First-principles data

Task: estimate the r2SCAN+D3(BJ) result for a (11-20)-oriented surface of AlB2P2As in P3m1, #156 (thickness t = 7.0 Å).
Answer: ionisation energy 5.47 eV

Q: What does RPBE give for a (010)-oriented surface of ordered Ge0.25Si0.75 in P2_1/m, #11 (H-capped slab of thickness 3.9 Å)?
A: The ionisation energy is 5.53 eV.

Task: estimate the HSEsol result for a (11-20)-oriented surface of magnesium metasilicate ilmenite (thickness t = 9.4 Å).
Answer: ionisation energy 7.88 eV

Q: What does HSE06@PBE give for a (001)-oriented surface of rock-salt calcium selenide (thickness t = 8.9 Å)?
A: The ionisation energy is 5.38 eV.

Q: What does optB88-vdW give for a (010)-oriented surface of AlBN2 in Cm, #8 (thickness t = 5.4 Å)?
A: The ionisation energy is 5.37 eV.

Task: estimate the DFT-PBE result for the (10-10) surface of wurtzite AlN in P63mc (10.8 Å film).
Answer: ionisation energy 5.64 eV
Experimentally, AlN (P63mc) has an ionisation energy of 9.5 eV (air-exposed epitaxial film, unchanged after sputter and anneal, synchrotron ARUPS).

Task: estimate the DFT-r2SCAN result for a (001)-oriented surface of tin disulfide (SnS2) in Fd-3m, #227 (thickness t = 5.3 Å).
Answer: ionisation energy 6.16 eV
Measurements on SnS2 (2H polytype, hexagonal layered, P-3m1) find an ionisation energy of 6.44 eV (single crystal, (001) face, 300 K, XPS valence band and secondary electron cut-off).

Q: What does PBE+D3 give for the (11-20) surface of CdZn2Te3 in P3m1 (8.7 Å film)?
A: The ionisation energy is 5.14 eV.

Task: estimate the DFT-r2SCAN result for a (010)-oriented surface of barium diselenide (BaSe2) in C2/c, #15 (thickness t = 12.0 Å).
Answer: ionisation energy 4.16 eV

Task: estimate the DFT (LDA) result for a 2D sheet of lead tetrafluoride (PbF4) in I4/mmm, #139 (3 layers thick).
Answer: ionisation energy 10.89 eV

Q: What does DFT (LDA) give for a sheet of SnSSe in C2/m (2 layers)?
A: The ionisation energy is 6.23 eV.

Task: estimate the DFT-PBEsol result for a (11-20)-oriented surface of ordered Si0.5Ge0.5 in P-3m1, #164 (H-capped slab of thickness 4.0 Å).
Answer: ionisation energy 5.48 eV

Q: What does HSE06@PBE give for a 2D sheet of indium monotelluride (InTe) in P6_3/mmc, #194 (2 layers thick)?
A: The ionisation energy is 5.31 eV.

Task: estimate the PBE+D3(BJ) result for a (100)-oriented surface of In2GaP3 in I-4m2, #119 (thickness t = 4.1 Å).
Answer: ionisation energy 5.38 eV

Task: estimate the PBE0@PBE result for a (010)-oriented surface of Al2GeSiO7 in Cm, #8 (thickness t = 3.9 Å) (remark: doubtful: the cell's symmetry or starting geometry may have kept it from a lower structure).
Answer: ionisation energy 7.45 eV

Q: What does r2SCAN+rVV10 give for a (110)-oriented surface of orthorhombic tridymite (silica) in C222_1, #20 (thickness t = 13.1 Å)?
A: The ionisation energy is 6.75 eV.
As measured, SiO2 (amorphous) has an ionisation energy of 9.4 eV.

Q: What does BLYP give for a (11-20)-oriented surface of sodium niobate (NaNbO3) in R3c, #161 (thickness t = 8.2 Å)?
A: The ionisation energy is 6.79 eV.

Q: What does DFT-PBEsol give for a (11-20)-oriented surface of ordered AlAs0.5Sb0.5 in R3m, #160 (thickness t = 10.5 Å)?
A: The ionisation energy is 4.99 eV.

Task: estimate the revPBE result for a (001)-oriented surface of monoclinic lanthanum tantalate (thickness t = 11.5 Å).
Answer: ionisation energy 5.50 eV

Q: What does HSE06@PBE give for a (010)-oriented surface of ordered In0.75Al0.25P in Cm, #8 (thickness t = 6.2 Å)?
A: The ionisation energy is 5.77 eV.

Task: estimate the r2SCAN+D3(BJ) result for the (110) surface of ZnO in P42/mnm (17.6 Å film).
Answer: ionisation energy 6.06 eV
Measurements on ZnO (P63mc) find an ionisation energy of 7.3 eV (n-type, photoelectric emission).

Q: What does PBEsol+D3(BJ) give for a (110)-oriented surface of chalcopyrite copper indium diselenide (thickness t = 4.2 Å)?
A: The ionisation energy is 5.33 eV.
Measurements on CuInSe2 (I-42d) find an ionisation energy of 5.65 eV (single crystal, (011) face, photoelectron spectroscopy).

Q: What does PBE+D3(BJ) give for a 2D sheet of monoclinic gallium telluride (layer count 1)?
A: The ionisation energy is 4.96 eV.
Experiment gives GaTe (C2/m) an ionisation energy of 4.95 eV.

Task: estimate the vdW-DF result for a 2D sheet of Sn3MgO4 in Amm2, #38 (2 layers thick) (remark: doubtful).
Answer: ionisation energy 4.18 eV